Computed values

Y2O3, (0001) film, about 10 Å thick, with Al for the outermost Y; WC; theoretical E_g (direct) 4.198 eV
NiPd [C2/m], Ag substitutional on Ni (Ag_{Ni}), dopant: Ag, 12.5%; DFT-PBE; DOS within ~0.4 eV of E_F 1.365 states/eV per atom; spin polarisation near the Fermi level -62.60 %; net spin magnetisation per cell 7.27 Bohr magnetons; largest atomic spin magnetic moment 0.817 Bohr magnetons
BiSb₃Se₂S₄ [Cm]; PBE+D3(BJ); mean nearest-neighbour (NN) distance of sulfur for a coordination number of 3 2.779 Å
alpha-LiGaO2 [R-3m]; DFT-PBEsol; ΔE_f -2.06 eV atom⁻¹
chlorargyrite (silver chloride), (001) facet, 21.8 Å thick layer; DFT-r2SCAN; mean nearest-neighbour distance 2.755 Å; film thickness t from the outermost nuclear positions 19.59 Å; closest atom–atom distance 2.716 Å
CuPt-ordered In2AsSb [R3m], (11-20) surface, 4.5 Å film; DFT-r2SCAN; mean nearest-neighbour distance 2.651 Å; film thickness t from the outermost nuclear positions 3.099 Å; closest atom–atom distance 2.596 Å
NbWCN [P3m1], (11-20) surface, 8.8 Å film; BLYP; DOS within ~0.2 eV of E_F 0.523 states/eV per atom
HgSiCSe, neutral vacancy on the Si sublattice (V_{Si}) in a sheet, biaxial strain ε_∥ = +1.5%, cell size 36 atoms; DFT-PBE; DOS within ~0.4 eV of E_F 0.349 states/eV per atom
merenskyite (palladium ditelluride); DFT-r2SCAN (remark: doubtful); mean magnitude of the group velocity on the Fermi surface 6.185 10⁵ m/s
antimony telluride (Sb₂Te₃) [Immm], neutral vacancy on the Te sublattice (V_{Te}) (site 1 of 4), 30-atom supercell; DFT-PBEsol; DOS within ~0.4 eV of E_F 0.526 states/eV per atom
Ga2LuAlO6 [R3]; DFT-PBEsol; static dielectric constant ε_0 15.0
Pt₄TeS₃Se₄ [P3m1], As substitutional on Se (As_{Se}) (site 2 of 2), 1 of 12 replaced; DFT-PBE (remark: doubtful: it includes the strain energy of another functional's geometry); ΔE_sub 0.37 eV
AuK₃Ge₄ [Pmmn], neutral Au-on-Ge antisite (Au_{Ge}) (site 2 of 2), 32-atom supercell; DFT-PBEsol (remark: doubtful); theoretical largest spacing between adjacent energy levels near the Fermi level 0.225 eV
ordered Sc₀.₅In₀.₅N [R-3m], Zr substitutional on In (Zr_{In}), +1.6% biaxial strain in the (0001) plane (cubic {111}), 1 in 7 substituted; rev-vdW-DF2 (remark: doubtful); net spin magnetisation per cell 0.325 Bohr magnetons; largest atomic spin magnetic moment 0.072 Bohr magnetons
Cs₆Cl₅Br [Cmmm], Se substitutional on Cl (Se_{Cl}) (site 2 of 3), dopant: Se, 20%; DFT-PBEsol; cell length a 8.361 Å; unit cell dimension b 25.11 Å; unit cell dimension c 4.003 Å; average of the 8 shortest interatomic distances from the doping site 3.674 Å; relative change in volume per atom 1.927 %
ZrPtSi [Pnma], (001) surface, 15.1 Å film; DFT-PBEsol; mean nearest-neighbour distance 2.554 Å; film thickness t from the outermost nuclear positions 13.73 Å; closest atom–atom distance 2.410 Å
Al₂In₂S₅O (100) surface [C2], 18.1 Å thick layer; SevenNet-0 (machine-learned potential); surface energy 0.37 J m-2
baddeleyite-type TaNO; HSE06@PBE; theoretical E_g 3.31 eV [experiment: band gap 2.5 eV (approximate value)]
ZnMg₂O₃ (11-20) surface [P-3m1], 4.5 Å thick layer; DFT-r2SCAN; theoretical E_g 0.99 eV
CuNi, slab cut parallel to the (101) plane, film thickness ~8 Å, {111}-oriented with respect to the parent cubic axes, Ru in place of the outermost Cu; RPBE; work function Φ 5.17 eV
ordered In₀.₅Al₀.₅N [I-42d], Hg substitutional on Al (Hg_{Al}), 1 of 10 replaced; PBE+D3(BJ) (remark: doubtful: it includes the strain energy of another functional's geometry); ΔE_sub 6.04 eV
wurtzite Si₀.₅Ge₀.₅ [P6₃mc]; DFT-r2SCAN; cell length a 3.904 Å; unit cell dimension c 6.455 Å
Ga₂La [P6/mmm]; DFT-PBE; ΔE_f -0.71 eV atom⁻¹ [experiment: formation enthalpy -207 kJ/mol (298.15 K, liquid gallium solution calorimetry)]
fcc cobalt, substitutional Mn impurity (Mn_{Co}), dopant: Mn, 6.25%; DFT-PBEsol; cell length a 3.481 Å; average of the 12 shortest interatomic distances from the doping site 2.487 Å; relative change in volume per atom 0.872 %
SmPtSi3 [I4mm]; DFT-PBE; DOS within ~0.2 eV of E_F 1.774 states/eV per atom; spin polarisation near the Fermi level 83.40 %; largest atomic spin magnetic moment 5.391 Bohr magnetons
MoSeTe [P63mc], sheet, 1 layer; rev-vdW-DF2; cleavage energy E_cl 0.40 J m-2
wurtzite aluminum arsenide (10-10) surface [P6₃mc], 3.5 Å thick layer; PBE+D3(BJ); theoretical E_g 2.38 eV [experiment: bulk AlAs (cubic, F-43m): band gap 2.16 eV (indirect)]
Nb2AsP [Cm]; PET-MAD-S 1.6 (machine-learned potential); bulk modulus 163 GPa
Bi₂Sb₄Te₉ [P-3m1]; r²SCAN+D3(BJ); cell length a 4.315 Å; unit cell dimension c 31.11 Å
fluorite-type chromium dihydride, Zr substitutional on Cr (Zr_{Cr}), 1 of 8 replaced; DFT-PBEsol (remark: not the ground state); DOS within ~0.4 eV of E_F 0.571 states/eV per atom; spin polarisation near the Fermi level 13.74 %; net spin magnetisation per cell 6.924 Bohr magnetons; largest atomic spin magnetic moment 1.313 Bohr magnetons
ScAlO3 [R3c], (11-20) surface, 7.7 Å film; r²SCAN0; valence band maximum below the vacuum level 8.30 eV
Nb₃TiHf₂N₆ [P3m1], S substitutional on N (S_{N}) (site 1 of 6), 1 of 24 replaced; DFT-r2SCAN; ΔE_sub 3.22 eV